1. SnGeSe2 (Pmc21), sheet, 1 layer: PET-OMat-S (machine-learned potential) (remark: doubtful: it includes the strain energy of another functional's geometry) formation energy -0.3 eV/atom
2. CdMnBrCl$_3$, atomically thin sheet: PET-OMat-S (machine-learned potential) energy of mixing from CdMnCl4 and CdMnBr4 as such sheets 0.534 meV/atom
3. A15 Ta$_3$Sn: DFT-PBEsol (remark: doubtful: the average over energy may be far from the value at the Fermi level itself, and can even change the other way) density of states within about 0.4 eV of the Fermi level 0.917 states/eV per atom
4. RuNiGeSi (Pm): DFT (r2SCAN) volume 13 Å³/atom
5. WTiSi$_2$ (P-6m2), (010)-oriented surface, 7.4 Å slab: DFT-PBE mean distance to the nearest neighbour 2.540 Å, distance between the film's outermost nuclei 5.849 Å, shortest distance between two atoms 2.497 Å
6. MnBi2Se2Te2 (R3m): PBE+D3(BJ) largest spin moment on one atom 4.210 μB
7. CrHf$_2$CN$_2$ (P3m1), (11-20)-oriented surface, 4.8 Å slab: DFT-PBEsol work function 3.6 eV
8. LaTi$_2$TaO$_8$ (I-4m2), (100)-oriented surface, 10.6 Å slab: PW91 ionization energy 6.8 eV
9. wurtzite lithium bromide, $\mathrm{Br_{i}}^{0}$ center, supercell of 36 atoms: PBE0 computed widest gap near the Fermi level 3.429 eV, computed gap between filled and empty levels 2.461 eV, net spin moment of the cell 1 μB, largest spin moment on one atom 0.367 μB; vs observed: undoped LiBr (NaCl structure, Fm-3m): band gap = 7.6 eV
10. Ge (germanium) (Ia-3), (110)-oriented surface, 4.9 Å thick hydrogen-passivated film: revPBE ionization energy 4.8 eV
11. ordered Sn$_{0.5}$Ge$_{0.5}$O$_2$ (I-4m2), (100)-oriented surface, 3.9 Å slab: AM05 (remark: doubtful: it includes the strain energy of another functional's geometry) surface energy 0.7 J/m2
12. BiSbSe$_2$Te (R3m), atomically thin sheet, 2 monolayers: PBE+D3(BJ) computed band gap 0.6 eV; vs observed: bulk BiSbSe2Te (alloy, R-3m): band gap = 0.26 eV (5 K, onset of infrared transmittance)
13. rock-salt YSe (Fm-3m), (001) surface, 17.1 Å film: DFT-PBE (remark: doubtful: it includes the strain energy of another functional's geometry) surface energy 0.4 J/m2
14. Co$_4$HfZrSi$_4$ (C2/m), (010)-oriented surface, 7.4 Å slab: PET-OMat-S (machine-learned potential) surface energy 2.4 J/m2
15. 2H-tin disulfide (P-3m1), $\mathrm{Ga_{Sn}}$ center, on 1 of 9 sublattice sites: PBE+D3(BJ) substitution energy 0.8 eV
16. GdLaO$_3$ (P3m1): DFT-PBEsol largest spin moment on one atom 6.779 μB